DFT results

K3Ta2AsSe11 (Cc) by B3LYP (remark: it relaxed far from the starting structure) => unit-cell parameter a 15.553 Å, b-axis lattice constant 13.841 Å, unit cell dimension c 10.370 Å, angle β between lattice vectors a and c 99.27 deg
hexagonal vanadium disilicide by r²SCAN0 => unit-cell parameter a 4.494 Å, unit cell dimension c 6.278 Å; vs experimental value: a = 4.572, c = 6.373 Å (C40)
calcite-type iron(III) borate (R-3c) by HSE06+D3 (remark: D3 may have made this false; without LO-TO splitting) => highest Γ-point phonon frequency 1258 cm^-1
PtHg2 (P4/mmm) by LAK => formation energy from the elements 0.2 eV atom⁻¹; vs experimental value: formation enthalpy = -44.4 kJ/mol (quoted)
gamma-copper monobromide by PBEsol => νTO(Γ) 144 cm^-1; vs experimental value: zone-centre TO phonon = 121 cm⁻¹ (zinc blende, 190 K, Raman)
CeOs4P12 (Im-3) by revPBE+D3 => m_spin(Ce) 0.00 Bohr magnetons
HT-lithium cobaltate by PBE+D3 (remark: the highest of several in any direction) => LO(Γ) frequency 629 cm^-1
jeppeite (K2Ti6O13) (C2/m) by r2SCAN => formation energy from the elements -3.2 eV atom⁻¹
cubic nickel monoxide by BEEF-vdW => modulus of elasticity in shear (isotropic) 76.6 GPa, isotropic Young's modulus 201 GPa, isotropic Poisson's ratio 0.314, elastic stiffness coefficient c11 318 GPa, elastic stiffness coefficient c12 111 GPa, elastic stiffness coefficient c13 111 GPa; vs experimental value: shear modulus = 84 GPa (298 K, fully dense), Young's modulus = 231.9 GPa (single crystal, 298 K), Poisson's ratio = 0.28 (single crystal, 298 K), C11 = 270 GPa, C12 = 125 GPa (NaCl-type, 296 K)
fcc elemental lead by PBEsol => incompressibility 48 GPa; vs experimental value: bulk modulus = 45.8 GPa
potassium iodide (KI) (Fm-3m), crystal structure from r2SCAN with D4 dispersion by r2SCAN => optical permittivity ε_opt 2.75; vs experimental value: electronic permittivity = 2.65 (square of refractive index)
layered perovskite SRO214 (I4/mmm) by PBEsol => net magnetic moment μ 0.0 μB/atom